KScRu₂O₆(100) slab in Imm2, 11.3 Å film
functional: r2SCAN
work function: 5.06 eV

LaYP₂ in P4/mmm, neutral P vacancy (VP) (next to 4 La and 2 Y), 32-atom cell
functional: r2SCAN
mean outward shift of the defect site's first shell of neighbours: 0.065 Å
largest shift of a host atom: 0.154 Å

M-yttrium tantalate in C2/c, Y-site Ba (BaY), 1 in 4
functional: HSE06
calculated widest gap near the Fermi level: 3.486 eV
calculated gap between filled and empty levels: 1.579 eV
net spin moment of the cell: 1 μB
largest spin moment on one atom: 0.482 μB
measured: undoped YTaO4 (C2/c): band gap = 5.0 eV (transmittance)

SrGaN(100) slab in P4/nmm, 5.7 Å film
functional: HSEsol
remark: doubtful: this k-mesh is coarse for a metal
electron affinity: 3.26 eV

NbCo₄Pt in F4̄3m
functional: PBEsol
density of states within about 0.4 eV of the Fermi level: 1.387 states/eV per atom
spin polarisation near the Fermi level: -54.98 %
largest spin moment on one atom: 1.225 μB

Rb2CrCl4 in I4/mmm, (001) surface, 7.9 Å film
functional: r2SCAN
net moment: 0.57 μB per atom

Sr₃Pt₇Au₂ in C2/m, Au-site Cd (CdAu), 1 in 6
functional: HSE06
density of states within about 0.4 eV of the Fermi level: 0.403 states/eV per atom

Hf2Zr2MoWIr2 in P-4m2
functional: PET-MAD-S 1.6 (machine-learned potential)
energy of mixing from HfZrMoIr and HfZrWIr in the F-43m structure: 0.565 meV/atom

ZrSSe in P2/m, two-dimensional (2D) nanosheet, 4 layers
functional: vdW-DF
ionization potential: 5.93 eV

Hf₄S₃Se₄Te in P3m1, Hf-site Zr (ZrHf) (site 2 of 4), 25% Zr
functional: r2SCAN+D3(BJ)
density of states within about 0.4 eV of the Fermi level: 0.188 states/eV per atom

Ge5Te6 in C2/m, neutral Te vacancy (site 2 of 3), 33-atom cell, Ge-rich
functional: rVV10
defect formation energy: 0.32 eV

ferroelectric orthorhombic zirconia, Zr-site Fe (FeZr), 1 in 8
functional: r2SCAN+rVV10
remark: doubtful: it includes the strain energy of another functional's geometry
substitution energy: 8.21 eV

MgRuIrGe(110) slab in F4̄3m, 8.5 Å film
functional: WC
work function: 4.51 eV

Pd₉SnPb₂ in P3̄m1
functional: SCAN+rVV10
volume: 16.3 Å³ per atom

Cu₂ZnSiSe₂Te₂ in Fmm2, Si-site Ga (GaSi), 1 in 4
functional: r2SCAN
lattice constant a: 7.988 Å
lattice constant b: 8.249 Å
lattice constant c: 11.62 Å
mean distance from the doped site to its 4 nearest neighbours: 2.518 Å
change in volume per atom: 0.468 %

HfIrAl₂(010) slab in Cmcm, 19.1 Å film
functional: PET-OMat-S (machine-learned potential)
surface energy: 1.60 J/m²

Y₄AuGaO in P2₁/m, neutral Y vacancy (VY) (next to 1 Au and 1 O), 28-atom cell
functional: r2SCAN
largest shift of a host atom: 0.156 Å

KMgSbCl6 in P312
functional: WC
volume: 29.8 Å³ per atom

Ba₂AuZn₃ in Fmmm
functional: r2SCAN+SOC
density of states within about 0.4 eV of the Fermi level: 0.686 states/eV per atom

Ti₆O₇ in C2/m, O-site Se (SeO) (site 3 of 4), 1 in 14
functional: r2SCAN
substitution energy: 5.11 eV

W₂Mo₂S₅Se₃ in Cm
functional: HSE06+D3(BJ)
calculated widest gap near the Fermi level: 1.351 eV
calculated gap between filled and empty levels: 1.351 eV

Ba₂Ga₄PSe₇ in P1, middle pair
functional: HISS
remark: doubtful: it includes the strain energy of another functional's geometry
interaction energy of the pair (negative for attraction): -1.024 eV

Pt7Cu in Fm-3m, Na substituting for Cu, 1 in 4
functional: PBEsol
density of states within about 0.4 eV of the Fermi level: 1.124 states/eV per atom

CdI2-type hafnium diselenide
functional: r2SCAN+D3(BJ)
mean electron mass: 0.49 electron masses

CdHg2SeTe2 in Imm2, (100) surface, 6.8 Å film
functional: HISS+SOC
ionization potential: 5.61 eV

Zr₃RhGa₅(101̄0) slab in P6̄2m, 17.2 Å film
functional: r2SCAN
density of states within about 0.2 eV of the Fermi level: 0.299 states/eV per atom

Mg3RuPd2In3 in P-62m
functional: SOGGA
volume: 18.0 Å³ per atom

Cs₅AuAs₂ in R3̄m
functional: DD-r2SCANH
calculated band gap: 1.71 eV

Ti4N in Cmmm
functional: WC
density of states within about 0.4 eV of the Fermi level: 0.901 states/eV per atom

Ta3C2 in R-3m, (11-20) surface, 6.2 Å film
functional: HSE06
calculated band gap: 0.00 eV

MgBePb2P4 in I-4
functional: SevenNet-0 (machine-learned potential)
elastic constant C44: 15.71 GPa
highest zone-centre vibration of the computed cell: 490.4 cm⁻¹
Poisson's ratio (Hill average): 0.409
longitudinal speed of sound in a polycrystal: 3.689 km/s
transverse speed of sound in a polycrystal: 1.445 km/s
elastic Debye temperature: 167.8 K

Ta₂W₂MoSi₁₀ in Fmm2, neutral Mo on the Ta site (MoTa) (site 1 of 2), 45-atom cell, from the pure elements
functional: MACE-MPA-0 (machine-learned potential)
defect formation energy: -0.34 eV